How well do first-principles methods describe cristobalite-type BAsO4 (I-4)?

### Density
| source | value | notes |
|---|---|---|
| PBE | 3.458 g/cm³ | calculated |
| HSE06 | 3.56 g/cm³ | calculated |
| r2SCAN | 3.63 g/cm³ | calculated |
| PBEsol | 3.57 g/cm³ | calculated |
| r²SCAN+rVV10 | 3.71 g/cm³ | calculated |
| expt. | 3.64 g/cm³ | tetragonal, 298 K |
| expt. | 3.642 g/cm³ | - |

### Volume
| source | value | notes |
|---|---|---|
| PBEsol | 11.61 Å³/atom | calculated |
| LDA | 10.98 Å³/atom | calculated |
| HSE06 | 11.63 Å³/atom | calculated |
| CHGNet 0.3.0 (machine-learned potential) | 12 Å³/atom | calculated |
| PET-OMat-S (machine-learned potential) | 12.03 Å³/atom | calculated |
| r2SCAN | 11.42 Å³/atom | calculated |
| PBE+D3 | 11.61 Å³/atom | calculated |
| PBE | 11.98 Å³/atom | calculated |
| AM05 | 11.42 Å³/atom | calculated |
| revPBE | 12.41 Å³/atom | calculated |
| PET-OMAD-S (machine-learned potential) | 11.63 Å³/atom | calculated |
| PBE+D3(BJ) | 11.48 Å³/atom | calculated |
| MACE-MPA-0 (machine-learned potential) | 12.33 Å³/atom | calculated |
| PET-OMAD-S+D3(BJ) (machine-learned potential) | 11.34 Å³/atom | calculated |
| expt. | 11.26 Å³/atom | diffraction |

### Lattice constant a
| source | value | notes |
|---|---|---|
| PBE | 4.588 Å | calculated |
| r2SCAN | 4.495 Å | calculated |
| PBEsol | 4.523 Å | calculated |
| expt. | 4.458 Å | - |

### Bulk modulus
| source | value | notes |
|---|---|---|
| PET-OMAD-S (machine-learned potential) | 54.29 GPa | calculated |
| PBEsol | 51.95 GPa | calculated |
| MACE-MPA-0 (machine-learned potential) | 46.51 GPa | calculated |
| LDA | 56.93 GPa | calculated |
| r²SCAN+rVV10 | 60 GPa | calculated |
| PET-OMat-S (machine-learned potential) | 52.53 GPa | calculated |
| PBE | 53 GPa | calculated |
| AM05 | 54.67 GPa | calculated |
| r2SCAN | 58 GPa | calculated |
| AFQMC on the volume (with the RPA's size correction) | 53.2 GPa | calculated |
| expt. | 49 GPa | powder, high-pressure X-ray diffraction |

### Lattice constant c
| source | value | notes |
|---|---|---|
| r2SCAN | 6.824 Å | calculated |
| PBEsol | 6.809 Å | calculated |
| PBE | 6.873 Å | calculated |
| expt. | 6.814 Å | diffraction |
| expt. | 6.81 Å | H0_7 |
| expt. | 6.79 Å | tetragonal |